Pd₂InTi (space group P4/mmm) was studied in DFT (PBEsol), where its V/N equals 16.4 A^3/atom.

Within SevenNet-0 (machine-learned potential), Cs2SnCl2Br2 (space group I4/mmm) is found to have a V/N of 41.3 A^3/atom.

LuPd₂Ge₂ (space group I4/mmm) was studied in DFT (PBEsol), where its V/N equals 17.5 A^3/atom.

Within HSE03, Ti₂MoPd₃Ge₃ (space group Amm2) is found to have a V/N of 15.3 A^3/atom.

rhombohedral lanthanum ferrite was studied in PET-OMat-S (machine-learned potential), where its V/N equals 12.5 A^3/atom. Experimentally, LaFeO3 (Pnma) has a volume of 12.11 Å³/atom (diffraction).

Within DFT (r2SCAN), CaTlSbBr₂Cl₄ (space group C2) is found to have a V/N of 34.1 A^3/atom.

Within DFT (r2SCAN), ordered Ba₀.₅Sr₀.₅CuSF (space group P4mm) is found to have a V/N of 17.9 A^3/atom.

Within DFT (PBEsol), Al5As3Sb2 (space group R3m) is found to have a V/N of 25.3 A^3/atom.